DFT results

* BaAgBiS3 [P21/m], (010) surface, 8.2 Å film: HSE06 E_vac − E_CBM 2.85 eV
* Al1 Mg4 Pd1, (100) slab, approximately 10 Å thick, with Ag on the outermost Mg sites: HSE06 calculated energy band gap 0.00 eV
* Cr1 Nb1 V2 [C2/m, #12]: PET-OMat-S (machine-learned potential) VRH shear modulus G 33.09 GPa, Young's modulus (Voigt–Reuss–Hill average) 93.68 GPa, formation energy referenced to the Immm phases of V3Cr and Nb3Cr 31.23 meV/atom, νH 0.415, aggregate compressional wave velocity VP 5.642 km s⁻¹, transverse acoustic velocity vT in polycrystalline form 2.145 km s⁻¹
* S2 Se4 Zr3 [C2/m, #12], freestanding sheet, thickness of 3 layers: rVV10 calculated direct gap Eg,dir 0.633 eV
* Al3 In2 P5(11-20) surface [R3m, #160], 6.0 Å thin film: HSEsol E_vac − E_CBM 4.75 eV
* Mo1 Ti2 [I4/mmm, #139], Zr(Ti), site fraction 1/18: HSE06 N(E) within ~0.4 eV of EF 0.879 states/eV per atom
* L12 Pt3Ag [Pm-3m, #221], Ni(Ag), site fraction 1/8: PBEsol N(E) within ~0.4 eV of EF 1.006 states/eV per atom
* Ba4In2O [P21/m], neutral In-on-Ba antisite (site 1 of 3), 28-atom cell: r2SCAN+D3(BJ) N(E) within ~0.4 eV of EF 0.685 states/eV per atom
* Sc3 Si1(110) surface [Pnma, #62], 8.2 Å thin film: HSE06 electron work function 3.23 eV
* Ga6 Pd1 Ru5 [C2/m, #12], Zn(Ga) (next to 6 Ga, 1 Pd and 7 Ru), site fraction 1/12: PET-OMat-S (machine-learned potential) substitution energy E_sub 0.68 eV
* Ba1 Mg1 O2(100) surface [P4/nmm, #129], 5.9 Å thin film: PBEsol+D3 ionization potential (IP) 3.99 eV
* Ga1 Mg1 Pt2 [I4/mmm, #139], V(Mg) (q = 0), periodic cell with 32 atoms: r2SCAN N(E) within ~0.4 eV of EF 0.213 states/eV per atom
* Br6 Ge2 Pb1 [C2/m, #12], freestanding sheet, 1-layer: r2SCAN+rVV10 calculated direct gap Eg,dir 3.024 eV
* Cu4 La1 Pt1 [F-43m, #216], V(Pt) (q = 0), periodic cell with 24 atoms: PBEsol N(E) within ~0.4 eV of EF 0.473 states/eV per atom
* Al3 V5(100) surface [I4/mmm, #139], 3.7 Å thin film: r2SCAN γ_surf 2.16 J m-2
* Co3 Sc2 Zr1 [P4/mmm, #123]: PBEsol N(E) within ~0.4 eV of EF 0.638 states/eV per atom, spin polarization P close to the Fermi level 13.66 %, VRH shear modulus G 59.08 GPa, Young's modulus (Voigt–Reuss–Hill average) 154.0 GPa, elastic stiffness coefficient c11 224.2 GPa, elastic stiffness coefficient c12 93.31 GPa
* CdZn5Se6 [C222], Fe substituting for Zn (site 1 of 3), 1 in 10: PBEsol (remark: doubtful: it relaxed to a cell whose proportions differ from the given one's by over 8%) substitution energy E_sub 1.70 eV
* C1 Ti2 [R-3m, #166]: r2SCAN N(E) within ~0.4 eV of EF 0.640 states/eV per atom
* Ag1 Au3 In5(100) surface [I-4m2, #119], 9.2 Å thin film: vdW-DF3-opt2 electron work function 4.43 eV
* Au3 Cs1 S2 [P-3m1, #164], O(i) (q = 0), periodic cell with 36 atoms: r2SCAN maximum host-atom displacement 0.796 Å
* HfW2TiSi4 [Pm], Mo substituting for Ti, 1 in 4: r2SCAN N(E) within ~0.4 eV of EF 0.402 states/eV per atom
* Bi1 Ca1 Li1(100) surface [Pnma, #62], 11.5 Å thin film: HSE06 average nearest-neighbor distance 2.895 Å, slab thickness between the outermost nuclei 13.47 Å, closest atom–atom distance 2.676 Å
* S2 Zr1(001) surface [Fd-3m, #227], 10.3 Å thin film: r2SCAN ionization potential (IP) 6.12 eV; vs experimental value: S2 Zr1 (P-3m1): ionisation energy 6.9 eV (single crystal, (001) face, photoemission threshold)
* K3Au3As2 [R-3m], neutral As vacancy, 32-atom cell, from the pure elements: rMS-RPBEl (remark: doubtful: it includes the strain energy of another functional's geometry) E_form 2.31 eV